DFT results

- B1 potassium chloride, on the r2SCAN+rVV10 structure: AFQMC (remark: in a supercell of 8 atoms, carried to the infinite crystal by the RPA) mean atomic volume 30.1 A^3/atom; vs lab value: volume = 31.08 Å³/atom (298 K, diffraction)
- monoclinic violet tungsten oxide: HSE06+D3 mean atomic volume 12.9 A^3/atom; vs lab value: volume = 13.16 Å³/atom (diffraction)
- Ag2 Ge1 In2 Se6 (Cc): HSE06 mean atomic volume 27.3 A^3/atom; vs lab value: volume = 25.76 Å³/atom (diffraction)
- B1 Fe1 O4 Pb1 (Pnma): HSE06 mean atomic volume 12.8 A^3/atom; vs lab value: volume = 12.43 Å³/atom (diffraction)
- hexagonal iron germanide (P6/mmm): HSE06 mean atomic volume 15.7 A^3/atom; vs lab value: FeGe (P213): volume = 12.89 Å³/atom (diffraction)
- In1 Li1 (Fd-3m): r2SCAN mean atomic volume 19.9 A^3/atom; vs lab value: volume = 19.53 Å³/atom (diffraction)
- europium titanate (EuTiO₃) (Pm-3m): LDA mean atomic volume 11.3 A^3/atom; vs lab value: volume = 11.91 Å³/atom (diffraction)
- Cs3Bi2I6Cl3 (P-3m1): MS2 mean atomic volume 43.3 A^3/atom
- Tl2Cu2SnS4 (Ibam): r²SCAN+rVV10 mean atomic volume 22.4 A^3/atom; vs lab value: volume = 22.58 Å³/atom (175 K, diffraction)
- calcium carbide (CaC₂) (I4/mmm): r2SCAN mean atomic volume 15.9 A^3/atom; vs lab value: CaC2 (P-1): volume = 16.32 Å³/atom (diffraction)
- face-centered cubic rhodium: r²SCAN, at 300 K with vibrations mean atomic volume 13.8 A^3/atom; vs lab value: volume = 13.75 Å³/atom (diffraction)
- neodymium(III) telluride (Nd₂Te₃) (Pnma): HSE06 mean atomic volume 32.6 A^3/atom; vs lab value: volume = 31.72 Å³/atom (153 K, diffraction)
- lanthanum phosphate (LaPO₄) (P2₁/c): PET-OMATPES (a learned potential that was trained on r²SCAN), at its own relaxed structure and not DFT's mean atomic volume 12.8 A^3/atom; vs lab value: volume = 12.66 Å³/atom (diffraction)
- Mn7SiO12 (I41/acd): SCAN mean atomic volume 10.4 A^3/atom; vs lab value: volume = 10.38 Å³/atom (diffraction)
- α-manganese arsenide: BEEF-vdW mean atomic volume 17.1 A^3/atom; vs lab value: MnAs (Pnma): volume = 16.73 Å³/atom (diffraction)
- CaMg2Bi2 (P-3m1): LAK mean atomic volume 31.2 A^3/atom; vs lab value: volume = 29.76 Å³/atom (diffraction)
- Th2Se5 (Pbcn): revPBE mean atomic volume 25.2 A^3/atom; vs lab value: volume = 24.07 Å³/atom (diffraction)
- seligmannite PbCuAsS₃: revPBE+D3 mean atomic volume 21.3 A^3/atom; vs lab value: volume = 22.49 Å³/atom (diffraction)
- Be4Si2O7(OH)2 (Cmc21): vdW-DF3-opt2 mean atomic volume 8.9 A^3/atom; vs lab value: volume = 8.94 Å³/atom (diffraction)
- orthorhombic lead hafnate (Pbam): PBEsol mean atomic volume 13.9 A^3/atom; vs lab value: volume = 13.97 Å³/atom (diffraction)
- 211 MAX phase chromium aluminum carbide: r²SCAN0 mean atomic volume 12.8 A^3/atom
- tetragonal strontium carbide: vdW-DF2 mean atomic volume 20.0 A^3/atom; vs lab value: volume = 19.09 Å³/atom (diffraction)
- Eu1 Ge1 K2 Se5 (P2₁/c): AM05 mean atomic volume 28.8 A^3/atom; vs lab value: volume = 29.22 Å³/atom (167 K, diffraction)
- pentavanadium trisilicide (V₅Si₃) (I4/mcm): r²SCANh mean atomic volume 12.7 A^3/atom; vs lab value: volume = 13.21 Å³/atom (diffraction)